DFT results

* trigonal KBaGa (P-3m1): r2SCAN, for the best-conducting or the mean polarisation (remark: above a zero of ε1 at 1.34 eV that is too damped to count) lowest plasmon resonance energy (max-conductivity or avg. polarization) 7.23 eV
* monoclinic NaAgGa2O4 (P2_1): r2SCAN meta-GGA theoretical band gap 1.40 eV
* Nb2AlC MAX phase (10-11) (P6_3/mmc): r2SCAN meta-GGA surface energy per unit area 2.40 J m-2
* orthorhombic NaSi2N3 (Cmc2_1): MPB, on r2SCAN+rVV10 with the gap of HSE06 min. wavelength for anomalous dispersion (negative β2) in a waveguide 566 nm
* LaYO3 (P3m1): r2SCAN meta-GGA theoretical band gap 4.47 eV
* Sr2ZrNb4O9 (P4/mmm): r2SCAN meta-GGA rms Fermi velocity 3.74 10⁵ m/s, a-axis plasma energy ħω_p 2.59 eV, plasma frequency for light polarized along b 2.59 eV, ħω_p,c 0.83 eV
* C11b Hf2Cu (103): r2SCAN meta-GGA work function φ 4.12 eV
* monoclinic Zn2MnTa2O8 (C2/c): r2SCAN+U elastic shear modulus 52 GPa, Young's modulus (Y) 140 GPa
* triclinic CdSnGeSbP (100) (P1): r2SCAN meta-GGA surface energy per unit area 0.43 J m-2
* monoclinic V2O3(SO4)2 (C2/c): r2SCAN+rVV10 crystal density 3.17 g/cm^3, energy of cohesion 5.05 eV atom⁻¹
* orthorhombic Sr2Ti3O8 (Cmmm): r2SCANh net magnetic moment μ 0.00 μB/atom
* triclinic SrCa3La2Bi2O12 (P1), gap: own, wavelength: 589, thickness: 500: r2SCAN with independent particles and r2SCANh's gap, where absorption reaches 1 per μm (remark: by direct transitions alone, 0.25 eV above the indirect gap) optical absorption edge taken at α = 1 μm⁻¹ 4.15 eV
* NpNiRu (Imma): r2SCAN meta-GGA elastic shear modulus 46 GPa, Young's modulus (Y) 126 GPa
* trigonal Mg2In7 (P-31m): isotropic Eliashberg theory in r2SCAN Tc (iso. Eliashberg, r2SCAN, incl. any SOC correction) 2.9 K
* triclinic BaNb4O10 (P1): r2SCAN meta-GGA cell volume per atom 13.6 Å³ per atom
* monoclinic Li5Cu(PO4)2 (Pm): r2SCAN meta-GGA largest eigenvalue of κ_lat (r2SCAN, phonon BTE, T = 300 K) 3.70 W m⁻¹ K⁻¹
* tetragonal MgGa2PbAs4 (100) (I-42m): r2SCAN+rVV10 surface energy per unit area 0.75 J m-2
* monoclinic Ti3VMo (10-2) (P2_1/m): r2SCAN meta-GGA surface energy per unit area 2.21 J m-2
* orthorhombic Ga4SbP3 (Amm2), temperature: 300, mass of: Sb, mass: 74.9: Boltzmann equation in r2SCAN+rVV10, with Sb's mass set to 74.9 Tr(κph)/3 at T = 300 K from the phonon Boltzmann equation at the r2SCAN level, with one atomic species assigned a different mass 31.22 W m⁻¹ K⁻¹, maximum directional κL at 300 K from the r2SCAN phonon Boltzmann transport equation with one element's mass modified 35.02 W m⁻¹ K⁻¹, κ_lat along the lowest-conductivity axis (T = 300 K, BTE, r²SCAN, mass of one atomic species changed) 28.87 W m⁻¹ K⁻¹, κL,max/κL,min at 300 K (r²SCAN, BTE, mass of one element modified) 1.21, mean phonon thermal conductivity of the isotopically pure crystal at 300 K from the Boltzmann transport equation in r2SCAN, with the mass of one element altered 32.11 W m⁻¹ K⁻¹, mean relative phonon linewidth at 300 K (BTE, r2SCAN, one element's mass changed) 0.70 %
* Ba11(CN2)2N6 (P42/mnm): HSE06 hybrid DFT theoretical Eg^dir 1.59 eV
* monoclinic Ag2V2O7 (C2/c): Meep, on r2SCAN+U with the gap of HSE06 extinction ratio of the wire-grid polariser at a wavelength of 365 nm 3.3 dB, transmittance of the wire-grid polariser at a wavelength of 365 nm 85 %
* chalcopyrite silver aluminum diselenide: an optimally tuned hybrid with spin-orbit coupling theoretical band gap 2.91 eV; vs experiment: band gap 2.55 eV
* tetragonal CeOs2Si2 (I4/mmm): r2SCAN meta-GGA crystal density 11.11 g/cm^3, energy above the lowest-energy combination of other phases -107 meV per atom, energy of cohesion 6.69 eV atom⁻¹, density of states at the Fermi level 0.82 per eV per atom
* orthorhombic Cu2SiS3 (Cmc2_1): r2SCAN meta-GGA ΔHf -0.55 eV atom⁻¹